When LuIn3GaN5 in No. 160 is calculated with PET-OMat-S (machine-learned potential) (remark: without LO-TO splitting), the highest zone-center phonon is 619 cm⁻¹.

When HfNi6Sb in P4/mmm is calculated with r2SCAN+SOC, the volume is 12.6 Å³ per atom.

When Ca3AlN3 in No. 123 (+2% uniaxial strain along [001]) is calculated with hybrid DFT (HSE06), the calculated band gap is 0.00 eV.

We ran DFT (r2SCAN) on orthorhombic CaGeO3 perovskite (-0.75% biaxial strain in the (100) plane) and found that its longest distance from Ca to its first shell of neighbours is 2.583 Å and its strain normal to the (100) plane is 0.538 %.

When Nb2Ni in I4/mcm (+2.4% biaxial strain in the (100) plane, other dimensions held) is calculated with WC, the density of states within about 0.2 eV of the Fermi level is 1.243 states/eV per atom.

When InGa2PSb2 in No. 119 is calculated with r2SCANh, the volume is 27.5 Å³ per atom.

When α-quartz GeO2 is calculated with DFT (LDA), the lowest optical phonon at the zone centre (negative if imaginary) is 122.4 cm⁻¹, the mean electronic relative permittivity is 3.329, the long-wavelength refractive index (mean over directions) is 1.825 and the birefringence (extraordinary less ordinary index) is 0.040. In the lab, GeO2 (P3121) shows a refractive index of 1.735 (quartz) and a size of the birefringence of 0.04 (hexagonal). In the lab, GeO2 (P42/mnm) shows an electronic permittivity of 4.1 (in the basal plane).

When Ti5W4 in No. 164 (on the lattice of V5W4) is calculated with DFT (r2SCAN), the phonon-limited resistivity at 300 K is 63.1 μΩ cm.